Computed values

S1 Te1 W1 (space group R3m, No. 160), R3m order with 40% unlike pairs; PBE+D3(BJ); volume per atom: 20.6 Å3/atom
tungsten trisulfide (space group Pm-3m, No. 221), at 4 GPa; PET-OMat-S (machine-learned potential); volume per atom: 24.7 Å3/atom
TaWN2 (space group P3m1), -0.8% biaxial strain in the (0001) plane; DFT (PBEsol); volume per atom: 12.1 Å3/atom
Co1 Ni1 Ru2 Si8 (space group R-3m, No. 166); DFT (PBEsol); volume per atom: 13.9 Å3/atom
Mg4 N4 Sn1 (space group P-43m, No. 215); PET-MAD-S 1.6 (machine-learned potential); volume per atom: 13.0 Å3/atom
O6 Sb1 Sr2 V1 (space group P4/mmm, No. 123); PET-OMat-S (machine-learned potential); volume per atom: 13.1 Å3/atom
As1 Ga6 P5 (space group P3m1, No. 156); GFN1-xTB (tight binding); volume per atom: 22.7 Å3/atom
N6 Ta5 V1 (space group P-6, No. 174), +0.5% uniaxial strain along [1-100]; DFT (r2SCAN); volume per atom: 11.1 Å3/atom
orthorhombic nickel germanide (space group Pnma, No. 62); DFT (PBEsol); volume per atom: 13.1 Å3/atom [observed: volume 13.40 Å³/atom (diffraction)]
Ge2SbAsTe5 (space group P3m1), -0.8% biaxial strain in the (0001) plane; rev-vdW-DF2; volume per atom: 28.6 Å3/atom
Cu3 Ti2 V1 (space group P3m1, No. 156); PET-OMat-S (machine-learned potential); volume per atom: 13.8 Å3/atom
C5 Si5 Sn1 Zr1 (space group P3m1, No. 156); MACE-MPA-0 (machine-learned potential); volume per atom: 13.2 Å3/atom
Ti2SnO (space group Cmmm); DFT (PBEsol); volume per atom: 15.3 Å3/atom
B5 Ga1 N4 P2 (space group Amm2, No. 38), at 4.5 GPa; PBE+D3(BJ); volume per atom: 10.6 Å3/atom
MgInSe2I (space group P2/m); DFT (PBEsol); volume per atom: 28.3 Å3/atom
Al3 As4 In3 P2 (space group Cm, No. 8), +0.8% biaxial strain in the (010) plane; DFT (PBEsol); volume per atom: 24.8 Å3/atom